At the MS2 level, V3Mo3RhGa (R3) shows a density of states N(E) averaged over approximately EF ± 0.2 eV of 1.199 states/eV per atom. According to SCAN, Nb2Mn3Co (R-3m) has a density of states N(E) averaged over approximately EF ± 0.2 eV of 0.984 states/eV per atom. According to GGA-PBEsol, ordered GaP0.4As0.2Sb0.4 (I-4m2) has a K0 of 66 GPa. In experiments on PtNi (P4/mmm), the formation enthalpy is -19 kJ/mol (298 K, calorimetry). According to r²SCAN, PtNi (R-3m) (spins ferromagnetic) (remark: doubtful: it includes the strain energy of another functional's geometry) has a formation enthalpy of -0.11 eV atom⁻¹. At the PBEsol+D3(BJ) level, Au3SiTe4 (I-42m) shows a density of states N(E) averaged over approximately EF ± 0.2 eV of 0.479 states/eV per atom. According to HLE17, CaSnN2 (Pmmn) has a conduction-band effective mass of 0.25 m_0. At the AM05 level, Nb4PbGaC2 (P-6m2) shows a theoretical E_gap of 0.00 eV. According to MACE-MPA-0 (machine-learned potential), Sc3AlO (Pm-3m) (-1.5% biaxial strain in the (111) plane) has an E_strain of 5.236 meV per atom and an average of the two in-plane principal stresses (tension taken as positive) of -3.373 GPa. According to SevenNet-0 (machine-learned potential), BeZn4Se2Te3 (R3m) has an atomic volume of 25.7 Å³/atom. According to r2SCAN+D3(BJ), C5H8N4O4 (Cc) (at 6 GPa) has a theoretical E_gap of 3.44 eV. At the r²SCAN level, Ga3B2SbN3As3 (P31m) shows a density of states N(E) averaged over approximately EF ± 0.4 eV of 0.203 states/eV per atom. At the optPBE-vdW level, Sn2Ge3Te5 (R-3m) (remark: doubtful: it includes the strain energy of another functional's geometry) shows a formation enthalpy of -0.16 eV atom⁻¹. At the GGA-PBEsol level, ZnNi5 (Cmmm) shows a modulus of rigidity (Hill average) of 90.84 GPa, a modulus of elasticity (Hill average) of 238.2 GPa, a ν_VRH of 0.311, a polycrystalline longitudinal sound velocity of 5.973 km/s, a transverse elastic wave velocity in the polycrystal of 3.128 km/s and a Debye temperature from elastic constants of 472.8 K. According to r²SCAN, Ti5Pb3 (P63/mcm) (+1.2% uniaxial strain along [0001]) has a density of states N(E) averaged over approximately EF ± 0.4 eV of 0.965 states/eV per atom, an E_strain of 1.383 meV per atom and a longitudinal stress in uniaxial tension (+) or compression (−) of 2.173 GPa. At the r²SCAN level, Mo2ZnO4 (Fd-3m) (-1.5% uniaxial strain along [110]) shows a crystal density of 6.877 g/cc, an avg. NN distance rNN of 1.947 Å, a d_min(O–first shell) of 1.879 Å, a distance from O to its farthest first-shell neighbor of 2.115 Å and an average transverse strain of 0.649 %. According to AK13, C22H12N2O2S (P-1) (at 1 GPa) (remark: doubtful) has a conduction-band effective mass of 6.59 m_0.